Relaxed structures from a DFT study of interstitial Mn in HfZrO4 (Cmmm)

They can include metastable forms and reference structures, such as a clean host or a free molecule. Learned potentials proposed many of the starting structures, and made any amorphous part.

A periodic cell (Hf12MnO48Zr12, charge +2, atomic moments summing to 4.7 μB), relaxed in r2SCAN with forces of up to 0.12 eV/Å left:
73
Lattice="6.855 -6.8707 0 -6.855 -6.8707 0 0 0 -9.7154" pbc="T T T"
O -1.349 -10.366 -9.713
O -2.068 -6.82 -9.713
O 2.089 -6.848 -9.702
O 1.349 -3.47 -9.702
O -3.403 -8.941 -8.197
O -0.012 -8.247 -8.197
O 0.025 -12.443 -8.104
Zr 0.066 -10.369 -8.147
O 3.441 -8.982 -8.119
Zr 3.472 -6.887 -8.121
Zr -3.483 -6.82 -8.146
O -3.441 -4.746 -8.103
Zr -0.034 -3.431 -8.121
O -0.002 -1.336 -8.12
O 0.059 -5.591 -7.998
O 3.379 -4.727 -7.998
O 1.354 -10.287 -6.481
Hf 3.409 -10.302 -6.504
O -1.29 -10.212 -6.51
Hf -3.278 -10.049 -6.535
Hf -0.139 -7.14 -6.535
O -2.126 -6.976 -6.51
O 2.084 -7.021 -6.457
Hf -6.825 -6.887 -6.505
O -4.77 -6.901 -6.48
O 4.802 -6.886 -6.509
O -1.363 -3.432 -6.51
O 1.354 -3.295 -6.457
Mn 1.719 -5.159 -5.966
O 0.017 -5.557 -4.956
O 3.422 -4.761 -4.957
O 0.006 -12.428 -4.885
O -3.422 -4.761 -4.884
Zr 0.016 -10.349 -4.848
O -3.389 -8.958 -4.821
O 3.512 -9.027 -4.842
O -0.028 -8.231 -4.821
Zr 3.633 -7.005 -4.813
Zr -3.432 -6.84 -4.847
Zr -0.193 -3.312 -4.814
O -0.072 -1.29 -4.842
O -1.362 -10.357 -3.258
Hf 0.029 -6.868 -3.253
O 2.123 -6.867 -3.321
O -2.054 -6.834 -3.258
O 1.317 -3.453 -3.321
Hf 3.41 -3.449 -3.253
O 1.335 -10.32 -3.242
O -4.751 -6.867 -3.242
O 4.813 -6.857 -3.185
Hf -6.805 -6.822 -3.212
Hf -3.465 -3.495 -3.212
O -1.374 -3.46 -3.185
O 0.016 -12.409 -1.614
Zr -0.039 -10.288 -1.626
O -3.427 -9.017 -1.634
O 3.414 -8.991 -1.64
O 0.011 -8.172 -1.633
Zr -3.377 -6.9 -1.626
Zr 3.379 -6.883 -1.624
O 0.051 -5.544 -1.645
O -3.432 -4.78 -1.614
O 3.387 -4.773 -1.645
Zr 0.06 -3.434 -1.625
O 0.026 -1.327 -1.641
O 1.357 -10.313 -0.039
O -4.773 -6.877 -0.039
O 4.768 -6.853 -0.02
Hf 0.01 -6.826 -0.015
O -1.328 -3.465 -0.02
Hf 3.429 -3.491 -0.014
Hf -3.418 -3.43 -0.029
Hf 0.002 -0.018 -0.029

A periodic cell (Hf12MnO48Zr12, charge -2, atomic moments summing to 1.1 μB), relaxed in r2SCAN with forces of up to 0.13 eV/Å left:
73
Lattice="6.855 -6.8707 0 -6.855 -6.8707 0 0 0 -9.7154" pbc="T T T"
Hf 3.488 -10.219 -9.698
O 4.75 -6.9 -9.702
O 2.047 -6.842 -9.692
O 1.39 -3.479 -9.695
O -1.317 -3.418 -9.708
Hf -0.045 -0.104 -9.695
O -0.279 -5.638 -8.333
O 3.675 -4.686 -8.314
O 0 -12.456 -8.121
Zr 0.048 -10.344 -8.128
O -3.373 -8.935 -8.123
O 3.436 -8.946 -8.081
O -0.025 -8.249 -8.122
Zr -3.454 -6.842 -8.131
O -3.414 -4.732 -8.122
O -0.002 -1.369 -8.08
Zr 3.377 -6.724 -8.033
Zr 0.065 -3.606 -8.03
Hf -3.31 -10.341 -6.554
Hf -0.097 -6.82 -6.568
O -1.266 -10.397 -6.49
O 1.383 -10.325 -6.497
O 1.981 -7.071 -6.47
O -4.794 -6.866 -6.501
O 4.772 -6.868 -6.473
O -2.147 -6.792 -6.488
Hf -3.393 -3.405 -6.487
O -1.335 -3.446 -6.476
O 1.466 -3.225 -6.489
Hf -0.019 -0.042 -6.487
Mn 1.717 -5.133 -6
O 0.008 -12.436 -4.855
Zr 0.051 -10.316 -4.876
O -3.341 -8.963 -4.894
O 3.464 -9.003 -4.853
O -0.072 -8.225 -4.902
Zr -3.466 -6.867 -4.876
Zr 3.402 -6.86 -4.857
O -3.421 -4.752 -4.856
Zr 0.044 -3.457 -4.859
O -0.022 -1.314 -4.853
O 0.062 -5.579 -4.747
O 3.38 -4.744 -4.746
O -1.315 -10.341 -3.261
O 1.383 -10.322 -3.254
Hf -3.405 -10.222 -3.257
Hf -0.016 -6.971 -3.265
O -4.799 -6.868 -3.257
O -2.104 -6.851 -3.259
O 2.068 -6.948 -3.201
O 4.768 -6.859 -3.2
O -1.33 -3.465 -3.202
Hf -3.379 -3.41 -3.242
O 1.374 -3.37 -3.195
Hf -0.036 -0.037 -3.243
O -3.407 -8.916 -1.67
O -0.015 -8.279 -1.677
O -0.008 -12.465 -1.603
Zr 0.036 -10.391 -1.64
O 3.442 -8.955 -1.624
Zr -3.458 -6.803 -1.641
Zr 3.418 -6.814 -1.601
O -0.008 -5.609 -1.645
O -3.413 -4.727 -1.604
O 3.451 -4.714 -1.641
Zr 0.017 -3.507 -1.601
O -0.004 -1.363 -1.624
Hf -3.388 -10.201 -0.053
O -2.135 -6.952 -0.059
Hf -0.032 -6.994 -0.061
O 1.386 -10.32 -0.023
O -1.285 -10.25 -0.049
O -4.803 -6.869 -0.018

A periodic cell (Hf12MnO48Zr12, charge +4, atomic moments summing to 2.9 μB), relaxed in r2SCAN with forces of up to 0.17 eV/Å left:
73
Lattice="6.855 -6.8707 0 -6.855 -6.8707 0 0 0 -9.7154" pbc="T T T"
O -1.3 -10.303 -9.671
O 1.376 -10.234 -9.71
O 1.996 -6.977 -9.652
O -4.828 -6.944 -9.711
O -2.15 -6.876 -9.671
O 1.407 -3.333 -9.651
O 0.01 -5.52 -8.167
O 3.393 -4.79 -8.165
O 0.007 -12.431 -8.091
Zr 0.135 -10.41 -8.128
O 3.474 -8.999 -8.075
Zr 3.453 -6.933 -8.118
Zr -3.584 -6.767 -8.133
O -3.461 -4.747 -8.09
Zr -0.049 -3.376 -8.12
O -0.072 -1.311 -8.075
O -3.118 -8.959 -7.803
O -0.335 -8.225 -7.795
O -1.355 -10.403 -6.465
O 1.369 -10.291 -6.46
Mn -1.725 -8.59 -6.465
O -4.824 -6.888 -6.462
Hf 6.8 -6.885 -6.462
O -2.096 -6.778 -6.465
O 2.099 -6.805 -6.46
O 4.741 -6.808 -6.461
Hf 0.144 -6.543 -6.462
Hf 3.261 -3.766 -6.46
O -1.339 -3.5 -6.462
O 1.305 -3.506 -6.46
Hf -3.398 -3.424 -6.461
O -3.11 -8.949 -5.144
O -0.34 -8.228 -5.136
O 0.007 -12.431 -4.833
Zr 0.129 -10.41 -4.797
O 3.476 -8.999 -4.847
Zr 3.454 -6.933 -4.803
Zr -3.586 -6.771 -4.803
O 0.007 -5.519 -4.758
O 3.396 -4.788 -4.757
O -3.458 -4.75 -4.833
Zr -0.05 -3.375 -4.804
O -0.071 -1.31 -4.848
O -1.303 -10.302 -3.251
O 1.995 -6.974 -3.271
O -2.151 -6.878 -3.253
O 1.408 -3.335 -3.271
Hf -3.36 -10.313 -3.185
O 1.375 -10.236 -3.217
O -4.827 -6.945 -3.217
Hf -0.094 -6.875 -3.195
O 4.715 -6.861 -3.173
Hf 6.777 -6.886 -3.194
Hf -3.375 -3.423 -3.193
O -1.311 -3.449 -3.174
O 0.003 -12.418 -1.604
Zr -0.002 -10.309 -1.604
O -3.37 -8.981 -1.603
O 3.438 -8.975 -1.605
O -0.084 -8.197 -1.605
Zr -3.454 -6.871 -1.61
Zr 3.289 -6.895 -1.603
O -0.014 -5.59 -1.604
O -3.455 -4.764 -1.604
O 3.415 -4.719 -1.599
Zr 0.115 -3.411 -1.603
O -0.036 -1.333 -1.604
Hf -3.357 -10.293 -0.003
Hf -0.089 -6.878 -0.014
O 4.714 -6.862 -0.033
Hf 6.778 -6.885 -0.014
Hf -3.374 -3.422 -0.015
O -1.312 -3.449 -0.033

A periodic cell (Hf12MnO48Zr12, charge +3, atomic moments summing to 3.9 μB), relaxed in r2SCAN with forces of up to 0.15 eV/Å left:
73
Lattice="6.855 -6.8707 0 -6.855 -6.8707 0 0 0 -9.7154" pbc="T T T"
Hf -3.391 -10.267 -9.695
O 1.367 -10.263 -9.682
O -4.811 -6.92 -9.663
Hf -0.061 -6.896 -9.688
O 4.741 -6.876 -9.656
Hf 6.802 -6.901 -9.667
O -1.327 -3.451 -9.655
Hf -3.391 -3.438 -9.668
O -0.003 -12.428 -8.077
Zr -0.03 -10.322 -8.084
O -3.378 -8.982 -8.068
O 3.439 -8.981 -8.082
O -0.06 -8.215 -8.088
Zr -3.404 -6.874 -8.067
Zr 3.324 -6.87 -8.083
O -0.003 -5.597 -8.094
O -3.434 -4.768 -8.072
O 3.422 -4.73 -8.058
Zr 0.09 -3.455 -8.072
O -0.022 -1.345 -8.077
Hf -3.375 -10.301 -6.469
O 1.375 -10.272 -6.491
O -4.805 -6.936 -6.474
Hf -0.048 -6.93 -6.462
O 4.741 -6.878 -6.499
Hf 6.807 -6.896 -6.485
Hf -3.383 -3.416 -6.488
O -1.323 -3.447 -6.494
O -1.308 -10.303 -6.423
O -2.122 -6.895 -6.42
O 2.039 -6.949 -6.431
O 1.391 -3.355 -6.415
O 0.024 -12.427 -4.854
Zr 0.143 -10.375 -4.893
Zr 3.466 -6.93 -4.877
Zr -3.561 -6.796 -4.88
O 0.012 -5.516 -4.935
O -3.456 -4.76 -4.852
O 3.399 -4.796 -4.909
Zr -0.049 -3.389 -4.871
O 3.45 -9.004 -4.826
O -0.043 -1.316 -4.829
O -0.125 -8.184 -4.697
O -3.184 -8.982 -4.583
O -1.356 -10.41 -3.222
O 1.368 -10.314 -3.217
Mn -1.711 -8.595 -3.249
O -4.803 -6.892 -3.218
Hf 6.824 -6.873 -3.222
O -2.08 -6.784 -3.233
O 2.13 -6.783 -3.216
O 4.767 -6.84 -3.222
Hf 0.165 -6.576 -3.241
Hf 3.259 -3.746 -3.195
Hf -3.403 -3.455 -3.213
O -1.346 -3.487 -3.218
O 1.289 -3.544 -3.222
O -0.256 -8.214 -1.86
O -3.313 -9.016 -1.737
O 0.013 -12.434 -1.589
Zr 0.115 -10.389 -1.557
O 3.461 -9.013 -1.607
Zr 3.469 -6.941 -1.567
O -3.455 -4.775 -1.589
Zr -0.051 -3.396 -1.561
O -0.035 -1.321 -1.608
Zr -3.571 -6.837 -1.542
O 0.02 -5.528 -1.528
O 3.411 -4.813 -1.504
O -1.317 -10.305 -0.014
O 2.027 -6.969 -0.024
O -2.128 -6.894 -0.012
O 1.377 -3.38 -0.006

A periodic cell (Hf12MnO48Zr12, charge +2, atomic moments summing to 4.7 μB), relaxed in r2SCAN with forces of up to 0.16 eV/Å left:
73
Lattice="6.855 -6.8707 0 -6.855 -6.8707 0 0 0 -9.7154" pbc="T T T"
O -4.82 -6.929 -9.705
O 4.735 -6.907 -9.714
O 1.325 -3.408 -9.705
O -0.016 -12.401 -8.161
O 3.376 -4.808 -8.161
Zr 0.025 -10.278 -8.135
O 3.382 -9.015 -8.115
O -0.022 -8.194 -8.115
Zr -3.476 -6.911 -8.102
Zr 3.334 -6.931 -8.135
O 0.006 -5.545 -8.091
O -3.501 -4.793 -8.091
Zr -0.02 -3.426 -8.103
O -3.471 -9.034 -8.04
O -0.024 -1.304 -8.041
Hf -0.145 -13.575 -6.54
O -1.345 -10.404 -6.518
O 1.307 -10.316 -6.462
Hf 3.355 -10.304 -6.51
O -2.082 -6.864 -6.538
Hf 0.005 -6.905 -6.51
O 2.053 -6.892 -6.462
O 4.704 -6.804 -6.518
Hf 3.505 -3.634 -6.54
O -1.413 -3.473 -6.538
O -4.809 -6.901 -6.393
O 1.313 -3.442 -6.393
Mn 1.679 -1.736 -5.368
Zr -0.061 -10.299 -4.851
O -3.318 -9 -4.893
O 3.427 -8.997 -4.869
O -0.066 -8.212 -4.869
Zr 3.421 -6.909 -4.851
O -0.176 -1.338 -4.893
O -0.052 -12.414 -4.848
Zr -3.173 -6.727 -4.819
O -0.134 -5.616 -4.847
O 3.412 -4.795 -4.848
O -3.36 -4.723 -4.848
Zr -0.323 -3.612 -4.819
O -4.769 -6.937 -3.363
O 1.275 -3.399 -3.364
O 1.292 -10.303 -3.257
O 2.068 -6.907 -3.256
O -1.389 -10.331 -3.226
Hf 3.337 -10.264 -3.201
Hf 0.023 -6.945 -3.201
O 4.749 -6.876 -3.226
Hf 6.816 -6.848 -3.234
Hf 3.399 -3.49 -3.234
O -2.068 -6.877 -3.148
O -1.427 -3.463 -3.148
O -0.003 -12.445 -1.622
Zr -0.041 -10.326 -1.611
O -3.493 -9.005 -1.647
O 3.383 -8.994 -1.597
O -0.023 -8.214 -1.597
Zr -3.53 -6.897 -1.622
Zr 3.401 -6.883 -1.611
O 0.017 -5.554 -1.642
O -3.513 -4.784 -1.641
O 3.361 -4.764 -1.621
Zr 0.036 -3.441 -1.623
O -0.002 -1.333 -1.648
O -1.375 -10.302 0.001
O 1.33 -10.321 -0.022
O -2.146 -6.886 -0.007
O 2.03 -6.887 -0.022
Hf -0.06 -6.843 -0.013
Hf -3.435 -3.495 -0.013
O -1.349 -3.452 -0.008
Hf 3.407 -3.414 -0.012
Hf -0.047 -0.053 -0.013

A periodic cell (Hf12MnO48Zr12, charge +2, atomic moments summing to 4.7 μB), relaxed in r2SCAN with forces of up to 0.12 eV/Å left:
73
Lattice="6.855 -6.8707 0 -6.855 -6.8707 0 0 0 -9.7154" pbc="T T T"
O -2.14 -6.876 -9.693
Hf 6.787 -6.868 -9.709
Hf -0.085 -6.833 -9.667
Hf -3.429 -3.504 -9.665
O -1.373 -3.459 -9.692
O 1.327 -3.499 -9.714
Hf 3.413 -3.464 -9.708
O 1.335 -10.346 -9.647
O 2.008 -6.861 -9.642
O -0.091 -12.42 -8.098
Zr -0.09 -10.31 -8.078
O -3.468 -9.03 -8.084
O 3.401 -9 -8.093
O -0.057 -8.203 -8.092
Zr -3.519 -6.914 -8.081
Zr 3.438 -6.891 -8.078
O -0.052 -5.544 -8.071
O -3.46 -4.791 -8.069
O 3.432 -4.783 -8.096
Zr 0.011 -3.421 -8.082
O -0.047 -1.306 -8.09
O 1.297 -10.346 -6.476
Hf 3.384 -10.316 -6.485
O -2.121 -6.881 -6.495
Hf -0.043 -6.888 -6.485
O 2.048 -6.856 -6.475
O -4.827 -6.828 -6.452
Hf 6.804 -6.833 -6.468
Hf 3.396 -3.501 -6.463
O -1.391 -3.448 -6.494
O -1.383 -10.347 -6.44
O 4.724 -6.858 -6.437
O 1.316 -3.51 -6.449
Zr 0.004 -10.301 -4.864
O 3.37 -8.993 -4.862
O -3.489 -8.948 -4.938
O -0.028 -8.211 -4.862
Zr 3.335 -6.905 -4.861
Zr -3.411 -6.827 -4.887
Zr -0.103 -3.506 -4.885
O -0.022 -1.384 -4.937
O -0.063 -5.579 -4.84
O -3.448 -4.754 -4.84
O -0.101 -12.469 -4.732
O 3.457 -4.734 -4.718
Hf -3.622 -10.04 -3.265
Hf 0.103 -0.283 -3.266
O 1.327 -10.312 -3.245
Hf 3.408 -10.308 -3.242
O -1.384 -10.157 -3.199
O 4.734 -7.053 -3.202
O -4.764 -6.989 -3.246
O -2.123 -6.913 -3.221
Hf -0.067 -6.897 -3.24
O 2.016 -6.892 -3.243
O -1.39 -3.421 -3.219
O 1.252 -3.344 -3.245
Mn 5.083 -5.168 -2.801
O -0.08 -12.438 -1.711
O 3.416 -4.763 -1.708
Zr 0.134 -10.202 -1.556
O -3.503 -8.962 -1.552
O 3.312 -9.033 -1.577
O 0.034 -8.172 -1.58
Zr 3.197 -7.008 -1.552
Zr -3.455 -6.845 -1.582
O -0.045 -5.567 -1.623
O -3.464 -4.767 -1.625
Zr -0.058 -3.489 -1.581
O -0.007 -1.37 -1.553
O 4.695 -6.875 -0.055
O -1.355 -10.328 -0.05
O -4.839 -6.829 0

A periodic cell (Hf12MnO48Zr12, charge +1, atomic moments summing to 3.8 μB), relaxed in r2SCAN:
73
Lattice="6.855 -6.8707 0 -6.855 -6.8707 0 0 0 -9.7154" pbc="T T T"
O 1.384 -10.276 -9.712
O -4.772 -6.945 -9.711
O 4.773 -6.892 -9.681
O -1.306 -3.459 -9.683
Hf -3.386 -3.427 -9.714
Hf -0.001 -0.055 -9.712
O 0.055 -12.411 -8.163
O -3.441 -4.814 -8.166
Zr 0.016 -10.296 -8.112
O -3.397 -9.015 -8.088
O 0.007 -8.211 -8.087
Zr -3.401 -6.928 -8.114
Zr 3.341 -6.833 -8.126
O 0.064 -5.594 -8.121
O 3.401 -4.761 -8.122
Zr 0.13 -3.522 -8.131
O 3.506 -9.003 -8.025
O -0.041 -1.354 -8.026
Mn -1.699 -1.742 -6.572
Hf 0.098 -13.556 -6.472
O -1.322 -10.36 -6.48
O 1.34 -10.383 -6.475
Hf -3.383 -10.348 -6.476
O -2.066 -6.866 -6.478
Hf -0.006 -6.878 -6.475
O 2.076 -6.903 -6.473
O -4.727 -6.842 -6.475
O 4.779 -6.669 -6.477
Hf -3.485 -3.673 -6.474
O -1.311 -3.684 -6.477
O 1.393 -3.452 -6.474
O -3.391 -9.017 -4.868
O 3.508 -9.013 -4.934
O 0.002 -8.209 -4.868
O -0.034 -1.341 -4.932
O 0.053 -12.409 -4.787
Zr 0.004 -10.295 -4.842
Zr -3.395 -6.931 -4.84
Zr 3.365 -6.848 -4.832
O 0.057 -5.588 -4.835
O -3.442 -4.818 -4.786
O 3.411 -4.767 -4.835
Zr 0.098 -3.503 -4.837
O 4.779 -6.899 -3.267
O -1.313 -3.458 -3.269
Hf -3.392 -10.31 -3.22
O -1.317 -10.323 -3.228
O 1.381 -10.278 -3.246
O -4.769 -6.948 -3.244
O -2.071 -6.901 -3.227
Hf 0.002 -6.914 -3.22
O 2.09 -6.907 -3.212
Hf -3.393 -3.421 -3.244
O 1.376 -3.449 -3.214
Hf 0.004 -0.062 -3.241
O 0.021 -12.47 -1.618
Zr 0.054 -10.356 -1.622
O -3.4 -8.991 -1.62
O 3.49 -8.991 -1.619
O 0.01 -8.235 -1.621
Zr -3.441 -6.868 -1.62
Zr 3.481 -6.881 -1.621
O -0.005 -5.58 -1.62
O -3.408 -4.756 -1.62
O 3.471 -4.776 -1.621
Zr -0.016 -3.473 -1.624
O -0.02 -1.364 -1.617
Hf -3.378 -10.305 -0.023
O -1.313 -10.327 -0.01
O -2.073 -6.903 -0.011
Hf -0.004 -6.92 -0.021
O 2.083 -6.902 -0.037
O 1.385 -3.457 -0.038

A periodic cell (Hf12MnO48Zr12, atomic moments summing to 3 μB), relaxed in r2SCAN with forces of up to 0.22 eV/Å left:
73
Lattice="6.855 -6.8707 0 -6.855 -6.8707 0 0 0 -9.7154" pbc="T T T"
Mn 1.495 -11.951 -9.577
O -0.005 -12.458 -8.183
O -3.477 -4.711 -8.176
Zr -0.005 -10.266 -8.106
O -3.401 -8.968 -8.09
O 3.46 -8.921 -8.054
O -0.062 -8.14 -8.08
Zr -3.418 -6.864 -8.103
Zr 3.374 -6.808 -8.097
O 0.001 -5.54 -8.129
O 3.403 -4.724 -8.125
Zr 0.029 -3.47 -8.095
O -0.04 -1.362 -8.03
Hf -0.023 -13.707 -6.484
Hf -3.418 -10.289 -6.482
O -1.362 -10.317 -6.456
O 1.35 -10.272 -6.481
Hf 3.421 -10.293 -6.491
O -4.794 -6.847 -6.504
O -2.103 -6.822 -6.474
Hf -0.026 -6.841 -6.484
O 2.062 -6.843 -6.477
O 4.755 -6.804 -6.5
O -1.353 -3.469 -6.498
O 1.347 -3.425 -6.478
O 0.007 -12.396 -4.872
Zr -0.011 -10.277 -4.877
O -3.441 -8.957 -4.87
O 3.45 -8.965 -4.875
O -0.019 -8.166 -4.872
Zr 3.43 -6.851 -4.872
Zr -3.464 -6.849 -4.88
O -0.016 -5.517 -4.871
O -3.454 -4.74 -4.878
O 3.409 -4.742 -4.87
Zr -0.017 -3.407 -4.873
O -0.033 -1.288 -4.868
Hf -3.423 -10.29 -3.263
O -1.359 -10.31 -3.272
Hf 3.42 -10.302 -3.257
O -2.105 -6.822 -3.269
Hf -0.02 -6.843 -3.264
O 2.061 -6.848 -3.268
O -1.351 -3.468 -3.253
O 1.346 -3.426 -3.266
Hf -0.014 -13.693 -3.247
O 1.346 -10.294 -3.249
O -4.788 -6.834 -3.238
O 4.761 -6.787 -3.245
O -3.406 -8.957 -1.655
O 3.474 -8.919 -1.705
O -0.072 -8.152 -1.671
Zr -3.407 -6.858 -1.653
Zr 3.38 -6.808 -1.65
Zr 0.023 -3.473 -1.653
O -0.047 -1.361 -1.719
Zr -0.014 -10.276 -1.64
O 0 -5.543 -1.621
O -3.457 -4.706 -1.583
O 3.404 -4.721 -1.622
O 0.036 -12.449 -1.543
O 1.376 -9.943 -0.055
O -1.35 -10.287 -0.024
Hf -3.413 -10.249 -0.013
Hf 3.501 -10.097 -0.022
O -4.795 -7.042 -0.024
Hf -0.024 -6.912 -0.015
O 2.054 -6.87 -0.019
O 4.71 -6.906 -0.017
O -2.1 -6.825 -0.019
O -1.31 -3.354 -0.015
O 1.352 -3.377 -0.018
Hf -0.124 -0.244 -0.016

A periodic cell (Hf12MnO48Zr12, atomic moments summing to 2.9 μB), relaxed in r2SCAN with forces of up to 0.11 eV/Å left:
73
Lattice="6.855 -6.8707 0 -6.855 -6.8707 0 0 0 -9.7154" pbc="T T T"
O 1.343 -10.305 -9.675
O -4.766 -6.87 -9.674
O 2.094 -6.852 -9.696
O 1.341 -3.452 -9.694
Mn -5.129 -5.14 -8.482
Zr -0.189 -10.218 -8.093
O -3.376 -9.028 -8.096
O 3.42 -8.984 -8.092
O -0.041 -8.149 -8.095
Zr -3.234 -6.954 -8.091
Zr 3.469 -6.882 -8.09
O -0.019 -5.535 -8.082
O 3.455 -4.771 -8.082
Zr -0.038 -3.428 -8.09
O 0.014 -1.322 -8.093
O -0.204 -12.424 -8.034
O -3.197 -4.755 -8.028
O 1.332 -10.321 -6.521
O -4.753 -6.863 -6.516
Hf 0.037 -6.857 -6.454
O 2.098 -6.863 -6.482
O 1.337 -3.441 -6.482
Hf 3.396 -3.447 -6.456
O -1.381 -10.266 -6.401
Hf 3.435 -10.258 -6.448
O -2.038 -6.912 -6.401
O 4.774 -6.917 -6.449
O -1.337 -3.385 -6.445
Hf 0.001 -0.052 -6.45
O 0.015 -12.426 -4.866
Zr 0.033 -10.316 -4.859
O -3.469 -8.98 -4.851
O 0.049 -8.196 -4.853
Zr -3.45 -6.861 -4.86
O -3.435 -4.751 -4.863
O 3.423 -8.974 -4.837
Zr 3.425 -6.862 -4.844
O 0.008 -5.546 -4.843
O 3.428 -4.759 -4.844
Zr 0.011 -3.441 -4.845
O 0.014 -1.329 -4.833
Hf -0.006 -13.733 -3.228
Hf -3.411 -10.29 -3.234
O -1.331 -10.285 -3.235
O 1.359 -10.318 -3.234
O -4.778 -6.854 -3.235
O -2.088 -6.895 -3.233
Hf -0.008 -6.886 -3.234
O 2.074 -6.87 -3.241
O 4.772 -6.867 -3.235
Hf -3.412 -3.438 -3.229
O -1.336 -3.434 -3.234
O 1.361 -3.437 -3.239
O -0.017 -12.416 -1.628
Zr 0.022 -10.302 -1.623
O -3.46 -8.986 -1.604
O 3.418 -8.978 -1.636
O 0.04 -8.19 -1.604
Zr -3.442 -6.872 -1.623
Zr 3.412 -6.88 -1.625
O 0.017 -5.543 -1.63
O -3.401 -4.76 -1.636
O 3.417 -4.763 -1.63
Zr 0.024 -3.426 -1.624
O 0.017 -1.327 -1.636
O -1.38 -10.305 -0.058
O -2.042 -6.873 -0.057
O 4.754 -6.899 -0.02
Hf 6.826 -6.887 -0.01
Hf 0.038 -6.834 -0.007
Hf 3.395 -3.473 -0.007
Hf -3.391 -3.427 -0.011
O -1.318 -3.409 -0.02

A periodic cell (Hf12MnO48Zr12, charge -1, atomic moments summing to 2 μB), relaxed in r2SCAN with forces of up to 0.27 eV/Å left:
73
Lattice="6.855 -6.8707 0 -6.855 -6.8707 0 0 0 -9.7154" pbc="T T T"
Hf -3.442 -10.263 -9.71
O -1.363 -10.284 -9.696
O 1.325 -10.292 -9.699
Hf 3.42 -10.27 -9.7
O -4.789 -6.871 -9.713
Hf -0.012 -6.869 -9.697
O 4.771 -6.854 -9.699
Hf 6.847 -6.877 -9.713
O 2.08 -6.847 -9.694
O 1.346 -3.389 -9.714
O -0.012 -12.402 -8.103
Zr -0.001 -10.307 -8.087
O -3.43 -8.96 -8.099
O 3.384 -8.94 -8.089
O 0.017 -8.198 -8.087
Zr -3.439 -6.833 -8.092
Zr 3.41 -6.832 -8.089
O -0.012 -5.545 -8.074
O -3.436 -4.724 -8.076
O 3.418 -4.736 -8.102
Zr -0.001 -3.433 -8.097
O -0.015 -1.302 -8.1
Hf -0.007 -13.725 -6.483
Hf -3.441 -10.279 -6.484
O -1.359 -10.287 -6.478
O 1.328 -10.275 -6.465
Hf 3.421 -10.237 -6.48
O -4.807 -6.858 -6.526
O -2.087 -6.92 -6.526
Hf -0.008 -6.904 -6.476
O 2.08 -6.865 -6.465
O 4.765 -6.845 -6.477
O 1.36 -3.408 -6.526
O -1.364 -3.336 -6.545
O -0.015 -12.389 -4.859
Zr -0.03 -10.29 -4.852
O -3.443 -9.007 -4.854
Zr -3.48 -6.894 -4.874
O 0.074 -5.538 -4.91
O -3.537 -4.724 -4.895
O 3.424 -4.746 -4.862
Zr 0.022 -3.366 -4.88
O -0.013 -1.254 -4.854
O 3.422 -8.946 -4.85
O -0.014 -8.185 -4.843
Zr 3.438 -6.841 -4.85
Mn -1.722 -5.117 -4.073
Hf -0.009 -13.711 -3.233
O -1.369 -10.296 -3.225
O 1.285 -10.28 -3.223
Hf 3.346 -10.239 -3.201
O -2.058 -6.929 -3.179
Hf 0.051 -6.88 -3.196
O -4.794 -6.83 -3.218
O 2.116 -6.847 -3.226
O 4.772 -6.841 -3.221
O 1.345 -3.436 -3.221
Hf 3.411 -3.423 -3.235
O -1.4 -3.313 -3.165
O -0.017 -12.402 -1.603
Zr -0.027 -10.294 -1.597
O -3.441 -8.962 -1.621
O 3.383 -8.933 -1.569
O 0.011 -8.199 -1.573
Zr -3.461 -6.837 -1.612
Zr 3.426 -6.839 -1.596
O -3.513 -4.723 -1.552
O 3.422 -4.732 -1.602
Zr 0.009 -3.435 -1.621
O -0.002 -1.302 -1.622
O 0.08 -5.546 -1.538
O -2.089 -6.84 -0.006
O -1.36 -3.424 -0.006

A periodic cell (Hf12MnO48Zr12, charge -1, atomic moments summing to 2.1 μB), relaxed in r2SCAN with forces of up to 0.16 eV/Å left:
73
Lattice="6.855 -6.8707 0 -6.855 -6.8707 0 0 0 -9.7154" pbc="T T T"
O 3.434 -9.09 -8.169
Zr 3.44 -6.919 -8.197
O 0.008 -1.302 -8.153
O 0.068 -12.375 -8.066
Zr -0.064 -10.276 -8.11
O -3.444 -9.019 -8.139
O -0.031 -8.185 -8.14
Zr -3.413 -6.95 -8.104
O -0.036 -5.536 -8.096
O -3.476 -4.84 -8.057
O 3.371 -4.744 -8.092
Zr -0.007 -3.436 -8.116
O -1.374 -10.313 -6.492
O 1.318 -10.265 -6.512
Hf 3.398 -10.318 -6.503
O -4.778 -6.927 -6.501
O -2.084 -6.911 -6.495
Hf 0.021 -6.875 -6.5
O 2.053 -6.936 -6.477
O 4.787 -6.886 -6.486
Hf 6.833 -6.877 -6.503
Hf 3.392 -3.463 -6.505
O -1.369 -3.431 -6.516
O 1.311 -3.434 -6.496
O 0.025 -12.414 -4.887
Zr -0.005 -10.3 -4.885
O -3.456 -9.003 -4.887
O 3.419 -9.017 -4.888
O -0.04 -8.206 -4.887
Zr -3.442 -6.9 -4.885
Zr 3.415 -6.896 -4.888
O -0.02 -5.544 -4.886
O -3.453 -4.781 -4.887
O 3.392 -4.775 -4.887
Zr -0.044 -3.429 -4.886
O -0.005 -1.332 -4.886
O -1.375 -10.314 -3.282
O 1.32 -10.262 -3.26
Hf 3.398 -10.317 -3.272
O -4.779 -6.924 -3.271
O -2.083 -6.913 -3.278
Hf 0.021 -6.875 -3.272
O 2.053 -6.938 -3.296
O 4.786 -6.882 -3.287
Hf 6.832 -6.876 -3.27
Hf 3.392 -3.461 -3.269
O -1.369 -3.429 -3.259
O 1.311 -3.433 -3.277
O 0.07 -12.376 -1.707
Zr -0.065 -10.275 -1.665
Zr -3.413 -6.949 -1.67
O -0.036 -5.536 -1.679
O -3.474 -4.839 -1.716
O 3.368 -4.743 -1.683
Zr -0.008 -3.436 -1.657
O 3.44 -9.09 -1.605
O -3.442 -9.018 -1.636
O -0.029 -8.185 -1.632
Zr 3.436 -6.916 -1.578
O 0.005 -1.301 -1.62
Hf 0.078 -13.592 -0.028
O -1.381 -10.318 -0.03
O 1.274 -10.339 -0.03
Mn 4.821 -8.438 -0.031
O -4.735 -6.842 -0.029
O -2.099 -6.843 -0.029
Hf -0.013 -6.83 -0.029
O 1.992 -6.722 -0.028
O 4.88 -6.447 -0.03
Hf -3.57 -3.685 -0.028
O -1.387 -3.539 -0.028
Hf 3.39 -3.535 -0.029
O 1.315 -3.434 -0.03
